DFT results

Q: What does the RPA on formation and cohesion (on r2SCAN's orbitals) give for WC-type TaN?
A: The formation energy E_f at the RPA level is -1.26 eV per atom and the RPA cohesive energy is 7.68 eV per atom.
Experimentally, TaN (hexagonal, P-62m) has a cohesive energy of 7.8 eV per atom (atomization enthalpy at 298 K, thermochemical cycle). Experimentally, TaN (phase not stated) has a formation enthalpy of -58.2 kcal/mol (298 K).

Task: estimate the the RPA on formation and cohesion (on r2SCAN's orbitals) result for cubic NiGaGe (F-43m, no. 216).
Answer: formation energy E_f at the RPA level -0.25 eV per atom and RPA cohesive energy 3.87 eV per atom

Q: What does the RPA on formation and cohesion (on r2SCAN's orbitals) give for rhombohedral Ta3BeB5 (R32, no. 155)?
A: The formation energy E_f at the RPA level is -0.70 eV per atom and the RPA cohesive energy is 6.86 eV per atom.

Task: estimate the the RPA on formation and cohesion (on r2SCAN's orbitals) result for rhombohedral MnFe3Co4 (R-3m, no. 166) (remark: from α-Mn and ferromagnetic hcp Co).
Answer: formation energy E_f at the RPA level -0.10 eV per atom

Q: What does the RPA on formation and cohesion (on r2SCAN's orbitals) give for Ti4Ge3 (I-43d) (remark: from hcp Ti)?
A: The formation energy E_f at the RPA level is -0.63 eV per atom.

Task: estimate the the RPA on formation and cohesion (on r2SCAN's orbitals) result for cubic NdB6 (Pm-3m, no. 221).
Answer: formation energy E_f at the RPA level -0.43 eV per atom
Experiment gives NdB6 (Pm-3m) a formation enthalpy of -327 kJ/mol (at 298 K).